Sc2CoGa (P4/mmm), neutral Sc-on-Co antisite, 32-atom cell by r2SCAN => mean outward relaxation of the nearest neighbours around the defect 0.157 angstrom, largest displacement of a host atom 0.159 angstrom
triclinic Hf<sub>2</sub>TiMo<sub>3</sub>N<sub>6</sub> (P1), point defect Vac<sub>Hf</sub><sup>0</sup> (site 2 of 2), 36-atom cell, chemical potentials of the pure elements by MACE-MPA-0 (machine-learned potential) => defect formation energy 2.80 eV
trigonal ZrP<sub>2</sub>O<sub>6</sub>F<sub>2</sub> (P-3m1), 2D sheet, 2-layer-thick film by HSE06+D3 => ionization energy 9.24 eV
trigonal Ti<sub>6</sub>GeSi<sub>2</sub> (P31m), point defect Mn<sub>Ti</sub> (11-fold site), on 1 of 18 sublattice sites by HISS (remark: doubtful: the cells may be in different spin or electronic states, so their differences needn't come from the stated change) => DOS near E<sub>F</sub> (about ±0.4 eV) 0.354 states/eV per atom
orthorhombic Ca<sub>2</sub>PtPd<sub>3</sub>Ga<sub>4</sub> (C222), point defect Cd<sub>Ga</sub> (site 2 of 3), on 1 of 12 sublattice sites by r2SCAN (remark: doubtful: it includes the strain energy of another functional's geometry) => substitution energy 0.56 eV
monoclinic ordered CdS<sub>0.75</sub>Te<sub>0.25</sub> (Cm), (010)-oriented surface, slab thickness = 6.4 Å by r2SCAN => surface energy per unit area 0.35 J m-2
SnS (P4/nmm) by MACE-MPA-0 (machine-learned potential) => volume 25.1 A^3/atom [observed: SnS (Pnma): volume = 24.19 Å³/atom (diffraction)]
trigonal CaZnO<sub>2</sub> (P3<sub>1</sub>21), (10-10)-oriented surface, slab thickness = 6.3 Å by EV93 => conduction band minimum below the vacuum level 2.13 eV